First-principles data

monoclinic CuGaW2O8 (P2, monoclinic), -2% uniaxial deformation along [100] | PBE | atomic volume 11 A^3/atom
diamond (C), -1.5% uniaxial deformation along [110] | GFN1-xTB (tight binding) | atomic volume 6 A^3/atom; vs measured: unstrained C (Fd-3m): volume 5.67 Å³/atom (303 K, diffraction)
Fe3PtSeTe3 (P3m1) | PBEsol (remark: doubtful) | atomic volume 18 A^3/atom
rhombohedral ordered MgSe0.25Te0.75 (R3m, rhombohedral) | PET-MAD-S 1.6+D3(BJ) (machine-learned potential) | atomic volume 31 A^3/atom
rhombohedral SnTe (R-3m, rhombohedral) | PBE+D3(BJ) | atomic volume 32 A^3/atom; vs measured: SnTe (Fm-3m): volume 31.11 Å³/atom (diffraction)
4H-SiC | Vashishta (force field) | atomic volume 10 A^3/atom; vs measured: SiC (R3m): volume 10.33 Å³/atom (diffraction)
trigonal GePb5 (P3m1, trigonal) | PBEsol | atomic volume 38 A^3/atom
rhombohedral Hf5C2N3 (R-3m, rhombohedral), +2.4% equibiaxial strain in (0001) | MACE-MPA-0 (machine-learned potential) | atomic volume 12 A^3/atom